Task: estimate the PBEsol result for a neutral I vacancy in MgHgI2 (P63/mmc) (32-atom cell) (remark: doubtful: the moment doesn't fit the electron count, so bands are partly filled on this k-mesh).
Answer: calculated widest gap near the Fermi level 1.050 eV and calculated gap between filled and empty levels 0.000 eV

Q: What does TM give for Ti2Rh intermetallic (I4/mmm)?
A: The density of states within about 0.4 eV of the Fermi level is 0.614 states/eV per atom.

Q: What does rSCAN give for the neutral Al_In defect (site 1 of 2) in ordered In0.75Al0.25As (R-3m) (supercell of 32 atoms)?
A: The density of states within about 0.4 eV of the Fermi level is 0.442 states/eV per atom.

Task: estimate the r²SCAN result for the (11-20) surface of LiLuSTe (P3m1) (6.1 Å film).
Answer: electron affinity 3.1 eV

Q: What does DSH give for Br3ClH2Sc2 (P3m1)?
A: The calculated widest gap near the Fermi level is 4.635 eV and the calculated gap between filled and empty levels is 4.635 eV.

Q: What does rVV10 give for the neutral Pb_Se defect in MgPbSSe (P-6m2) (pure-element reservoirs, 32-atom supercell) (remark: doubtful)?
A: The formation energy is 3.1 eV.

Q: What does RS-DDH give for ordered W0.75Mo0.25SeTe (P-6m2)?
A: The calculated widest gap near the Fermi level is 0.903 eV and the calculated gap between filled and empty levels is 0.903 eV.

Q: What does PET-OMat-S (machine-learned potential) give for Hf2Co2Au intermetallic (P4/mbm) (remark: without LO-TO splitting)?
A: The highest zone-center phonon frequency is 232 cm⁻¹.

Q: What does HSE06 give for As2Ga3P (Cmc2_1)?
A: The lattice constant a is 3.957 Å, the lattice constant b is 20.55 Å, the lattice constant c is 6.510 Å, the density is 4.894 g/cm³, the mean distance to the nearest neighbour is 2.410 Å and the shortest distance between two atoms is 2.368 Å.

Q: What does r²SCAN give for the (0001) surface plane of CrRh3 intermetallic (P6_3/mmc) (t_film = 4.2 Å) (remark: doubtful)?
A: The mean distance to the nearest neighbour is 2.599 Å, the distance between the film's outermost nuclei is 2.104 Å and the shortest distance between two atoms is 2.599 Å.

Task: estimate the PBEsol result for MnSe (manganese selenide) (P6_3/mmc) (remark: not the ground state).
Answer: lattice constant a 3.759 Å, lattice constant c 5.656 Å, density 6.427 g/cm³, mean distance to the nearest neighbour 2.590 Å and shortest distance between two atoms 2.590 Å
In the lab, MnSe (Fm-3m) shows a density of 5.55 g/cm³ (288 K).

Task: estimate the LDA result for the Sb_Al defect (site 1 of 2) in rhombohedral Al4C3 (1-in-28 replacement) (remark: doubtful: it includes the strain energy of another functional's geometry).
Answer: substitution energy 5.2 eV

Task: estimate the r2SCAN+rVV10+SOC result for the (110) surface of W2IrPt (P4/mmm) (7.7 Å film).
Answer: work function 4.9 eV

Task: estimate the r2SCAN+rVV10 result for γ-InSe.
Answer: lattice constant a 4.019 Å and lattice constant c 25.24 Å
In the lab, it shows a = 4.002, c = 24.961 Å (γ, single crystal).

Task: estimate the r2SCAN+SOC result for the neutral V_Pd defect in YPtPdIn intermetallic (P6_3mc) (pure-element reservoirs, 32-atom supercell) (remark: doubtful: it includes the strain energy of another functional's geometry).
Answer: formation energy 1.5 eV

Task: estimate the LDA result for a neutral Te-on-Bi antisite in Y4BiTe3 (Cmmm) (32-atom cell).
Answer: density of states within about 0.4 eV of the Fermi level 0.554 states/eV per atom

Task: estimate the PBEsol result for the S_O defect in La4O (lanthanum oxide) (R-3m) (1-in-7 replacement).
Answer: substitution energy 2.0 eV

Task: estimate the r²SCAN result for the Ag_Zn defect in CaZnIn intermetallic (P31m) (1-in-9 replacement).
Answer: density of states within about 0.4 eV of the Fermi level 0.557 states/eV per atom

Q: What does WC give for the (11-20) surface plane of ordered In0.5Al0.5As0.5Sb0.5 (P3m1) (t_film = 10.8 Å)?
A: The ionization potential is 4.7 eV.

Task: estimate the r²SCAN result for the Sn_P defect (site 1 of 2) in CaP (calcium phosphide) (P-62m) (1-in-18 replacement) (remark: doubtful).
Answer: net spin moment of the cell 0.500 μB and largest spin moment on one atom 0.072 μB

Task: estimate the PBEsol result for the (100) surface of SrMnSi (P4/nmm) (5.9 Å film).
Answer: work function 2.8 eV

Task: estimate the HSE06 result for beta-B3Si.
Answer: calculated widest gap near the Fermi level 2.157 eV and calculated gap between filled and empty levels 2.157 eV
As measured, it has a band gap of 2.0 eV (diffuse reflectance).

Task: estimate the TM result for Rb2LiRhH6 (P-3m1).
Answer: mean electron effective mass 1.03 electron masses

Task: estimate the r²SCAN result for the neutral V_Sb defect (site 4 of 4) in ordered InP0.125As0.375Sb0.5 (Pm) (supercell of 32 atoms).
Answer: mean outward shift of the defect site's first shell of neighbours -0.314 Å and largest shift of a host atom 0.875 Å